Simulation summary

Task: estimate the GW (G₀W₀@PBE) result for c-boron phosphide (-4.5% (111) biaxial strain).
Answer: theoretical smallest direct gap 3.405 eV
In the lab, BP (F-43m) shows a smallest direct gap of 4.25 eV (film, photo- and electroreflectance).

Q: What does r2SCAN give for Br6 Cs3 La1 in No. 225 (keeping the Cs3YBr6 lattice)?
A: The theoretical smallest direct gap is 4.855 eV.

Q: What does PBEsol give for Ba1 Li1 P1 in No. 189?
A: The theoretical smallest direct gap is 0.706 eV.

Task: estimate the PBE+D3(BJ) result for Hf1 S1 Se1 in No. 11 (+1.6% strain along the [001] axis, no transverse cell relaxation).
Answer: theoretical smallest direct gap 0.783 eV

Task: estimate the r2SCAN+D3(BJ) result for Cd1 O1 Te5 Zn5 in No. 156.
Answer: theoretical smallest direct gap 0.284 eV

Q: What does HSE06@PBE give for Mg1 O6 Zn5 in No. 8 (+0.8% (001) biaxial strain)?
A: The theoretical smallest direct gap is 2.778 eV.

Q: What does HSE06 give for pyrochlore lanthanum dititanate in No. 227 (+1% (001) biaxial strain)?
A: The theoretical smallest direct gap is 4.356 eV.
Experimentally, unstrained La2Ti2O7 (P21) has an optical gap of 4.0 eV.

Q: What does HSE06 give for 3R-tungsten disulphide?
A: The theoretical smallest direct gap is 2.365 eV.
As measured, WS2 (R3m) has a smallest direct gap of 2.06 eV (3R, 77 K, A exciton transition energy, exciton binding not added).

Task: estimate the HSE06+D3(BJ) result for zinc silicon nitride in No. 156 (at 10 gigapascals).
Answer: theoretical smallest direct gap 2.186 eV

Task: estimate the HSE06@PBE result for Au1 La4 Li1 O8 in No. 65 (under uniaxial strain of +1.5% in the [001] direction).
Answer: theoretical smallest direct gap 3.410 eV

Q: What does GW (G₀W₀@PBE) give for 3C-silicon carbide in No. 216 (+3% strain along the [110] axis, no transverse cell relaxation)?
A: The theoretical smallest direct gap is 5.262 eV.
Measurements on unstrained SiC (cubic, F-43m) find a smallest direct gap of 6.0 eV (300 K).

Task: estimate the HSE06@PBE result for Cd1 Hg1 S4 Zn2 in No. 156 (+2% (0001) biaxial strain).
Answer: theoretical smallest direct gap 1.655 eV

Q: What does LDA give for Ba1 O8 Ti1 V2 in No. 119 (at 3 gigapascals)?
A: The theoretical smallest direct gap is 1.532 eV.

Task: estimate the PBE result for willemite-II silicon nitride in No. 220 (+2.4% strain along the [111] axis, no transverse cell relaxation).
Answer: theoretical smallest direct gap 4.008 eV
Experiment gives unstrained Si3N4 (c (cubic), Fd-3m) a band gap of 4.8 eV.

Task: estimate the HSE06 result for SiO2 in C2221.
Answer: theoretical smallest direct gap 7.507 eV
Experiment gives SiO2 (P42/mnm) an optical gap of 8.75 eV (single crystal, 290 K, optical absorption threshold).

Q: What does PBE0@PBE give for a nanosheet of gallium(II) selenide?
A: The theoretical smallest direct gap is 3.759 eV.